{"compound": "D019 Mn3Ga", "space_group": "P63/mmc", "system": "(20-21) surface", "method": "r2SCAN", "electron work function [eV]": 4.27}
{"compound": "Ca2NF", "space_group": "R-3m", "method": "AFQMC on cohesion (with the RPA's size correction)", "atomisation energy per atom calculated with AFQMC [eV atom⁻¹]": 4.499, "correlation fraction of the cohesive energy (E_coh^corr/E_coh) [%]": 37}
{"compound": "ScNb₂O₆", "space_group": "P2₁/c", "system": "(101̄) surface plane", "method": "r2SCAN", "surface energy [J/m²]": 0.97}
{"compound": "CaY₂O", "space_group": "R3̄m", "method": "r2SCAN", "mass per unit volume [g cm⁻³]": 3.92, "energy relative to competing phases [meV per atom]": 186, "cohesive energy [eV atom⁻¹]": 4.72, "electronic DOS g(E_F) [per eV per atom]": 0.30}
{"compound": "Zn₃SeS₂", "space_group": "Cc", "method": "r2SCAN+rVV10", "volume [Å³/atom]": 20.3}
{"compound": "cubic perovskite KMgF₃", "measured": "bulk modulus 75.1 GPa (adiabatic)", "method": "r2SCAN", "incompressibility [GPa]": 78}
{"compound": "β-CsBiS2", "space_group": "P21/c", "method": "r2SCAN+rVV10", "volume [Å³/atom]": 33.2}
{"compound": "SrInF₅", "space_group": "C2/c", "method": "r2SCAN", "enthalpy of formation [eV atom⁻¹]": -3.45}
{"compound": "TiMoB₂", "space_group": "Amm2", "method": "r2SCAN", "incompressibility [GPa]": 276}
{"compound": "CaMgFe4", "space_group": "F-43m", "method": "r2SCAN", "incompressibility [GPa]": 84}
{"compound": "Ba2CaB6O12", "space_group": "R-3", "method": "r2SCAN", "incompressibility [GPa]": 56}
{"compound": "spinel Ni₂GeO₄", "system": "(100) surface plane", "method": "r2SCAN+U", "remark": "may be polar", "surface energy [J/m²]": 1.70}
{"compound": "Y3HfN4", "space_group": "C2/m", "method": "r2SCAN", "magnetic moment [μ_B/atom]": 0.00}
{"compound": "Na2La(CO3)(PO4)", "space_group": "P21/m", "method": "r2SCAN", "enthalpy of formation [eV atom⁻¹]": -2.53}
{"compound": "Ti₃HgC₂", "space_group": "P6₃/mmc", "method": "r2SCAN", "enthalpy of formation [eV atom⁻¹]": -0.81}
{"compound": "La₂Ir₅B₄", "space_group": "Fmmm", "method": "r2SCAN", "volume [Å³/atom]": 14.5}
{"compound": "wurtzite InP", "space_group": "P63mc", "measured": "InP (F-43m): density 4.787 g/cm³ (300 K), cohesive energy 158.6 kcal/mol", "method": "r2SCAN", "mass per unit volume [g cm⁻³]": 4.70, "energy relative to competing phases [meV per atom]": -277, "cohesive energy [eV atom⁻¹]": 3.27}
{"compound": "ordered Sn₀.₁₂₅Ge₀.₈₇₅", "space_group": "P4̄3m", "method": "the RPA on formation and cohesion (on r2SCAN's orbitals)", "cohesive energy in the random-phase approximation [eV atom⁻¹]": 3.76}
{"compound": "SbSBr", "space_group": "Pnma", "method": "diffusion Monte Carlo on cohesion (with LDA's fixed nodes, against r2SCAN+rVV10)", "cohesive energy correction ΔE_coh from diffusion quantum Monte Carlo [eV atom⁻¹]": -0.19}
{"compound": "Heusler ThAu₂In", "method": "r2SCAN", "mass per unit volume [g cm⁻³]": 13.49, "energy relative to competing phases [meV per atom]": -40, "cohesive energy [eV atom⁻¹]": 4.49, "electronic DOS g(E_F) [per eV per atom]": 0.48}
{"compound": "Ti6GaC3", "space_group": "P21/m", "method": "r2SCAN", "incompressibility [GPa]": 154}
{"compound": "AgRh(SO₄)₂", "space_group": "C2/m", "method": "r2SCAN+rVV10", "magnetic moment [μ_B/atom]": 0.00}
{"compound": "K₃SbS₄", "space_group": "I4̄3m", "method": "r2SCAN", "enthalpy of formation [eV atom⁻¹]": -1.07}
{"compound": "Ba₃Sc₂O₇", "space_group": "I4/mmm", "method": "r2SCAN", "remark": "the magnetic order is undecided", "magnetic moment [μ_B/atom]": 0.17}
{"compound": "Cd₃Ga₂Se₆", "space_group": "R3", "method": "r2SCAN+rVV10", "volume [Å³/atom]": 27.1}
{"compound": "BaAl₄Se₇", "space_group": "Pc", "method": "HSE06", "enthalpy of formation [eV atom⁻¹]": -1.27}
{"compound": "In₃S", "space_group": "R3̄m", "method": "r2SCAN+rVV10", "enthalpy of formation [eV atom⁻¹]": -0.29}
{"compound": "LaPt₆Ga₄", "space_group": "P6̄m2", "method": "r2SCAN", "enthalpy of formation [eV atom⁻¹]": -0.87}
{"compound": "calcite-type AlBO3", "space_group": "R-3c", "measured": "volume 7.91 Å³/atom (diffraction)", "method": "r2SCAN", "volume [Å³/atom]": 7.9}
{"compound": "Fe2AlB2", "space_group": "Cmmm", "measured": "volume 9.28 Å³/atom (diffraction)", "method": "r2SCAN", "volume [Å³/atom]": 9.1}
{"compound": "CsYMnSe₃", "space_group": "Cmcm", "method": "HSE06", "calculated E_g [eV]": 3.04}
{"compound": "cristobalite-like BPO₄", "method": "r2SCAN+rVV10", "enthalpy of formation [eV atom⁻¹]": -2.52}